DFT results

r2SCAN+rVV10+SOC run on ScOBr (Pmmn) finished: V/N = 20 Å³/atom [experiment: volume = 20.36 Å³/atom (293 K, diffraction)]
HISS run on Hf5ZrSe3 (R3) finished: theoretical band gap = 0.0 eV
PET-OMat-S (machine-learned potential) run on Li2MgSiTe4 (I-4) finished: K0 = 26 GPa
evGW0@r2SCAN run on ZrSiS4 (I4_1/amd), at 1 GPa finished: theoretical band gap = 2.8 eV
r2SCAN+D3(BJ) run on N (C2/c) (remark: doubtful) finished: harmonic mean of the directional hole effective masses = 4.510 m_e
MACE-MPA-0 (machine-learned potential) run on W2AuAl (I4/mmm) finished: formation enthalpy = 0.2 eV/atom
mBEEF run on Sr2In2Se5 (Ima2) (remark: doubtful: it includes the strain energy of another functional's geometry) finished: formation enthalpy = -1.3 eV/atom
GGA-PBEsol run on V2C (P-3m1) finished: theoretical band gap = 0.0 eV [experiment: VC0.5 (alloy, orthorhombic, Pbcn): band gap = 0 eV (a metal, no gap)]
HSE run on K2Mn2STeSe (Cm) finished: magnetic moment per atom = 1.4 μ_B/atom
GGA-PBEsol run on CaCo3CuB (P6/mmm), -0.75% (0001) biaxial strain finished: unit cell dimension a = 4.955 angstrom, lattice parameter c = 6.846 angstrom, crystal density = 6.645 g/cm^3, average nearest-neighbor distance = 2.225 angstrom, minimum first-shell coordination distance d_min of Ca = 2.849 angstrom, longest Ca–X distance (X = first-shell neighbor) = 3.423 angstrom
r²SCAN run on CsInTe (Cmcm) finished: DOS within ~0.2 eV of EF = 0.082 states/eV per atom
r²SCAN run on AgFe2SbTe4 (Aem2) (remark: doubtful: it relaxed to a cell whose proportions differ from the given one's by over 8%) finished: largest local magnetic moment (spin contribution) = 3.279 μB
AM05 run on Y2PdZn (P4/mmm) finished: V/N = 21 Å³/atom
r2SCAN+rVV10 run on Zn2HgN6F6 (C2/m) finished: formation enthalpy = -1.3 eV/atom
PET-MAD-S 1.6 (machine-learned potential) run on BaSbAs2 (C2/m) finished: K0 = 33 GPa
r²SCAN run on ZrTi6C2N5 (Cm), uniaxial strain ∥ [010]: -2% finished: longest Ti–X distance (X = first-shell neighbor) = 2.279 angstrom, average transverse strain = 0.413 %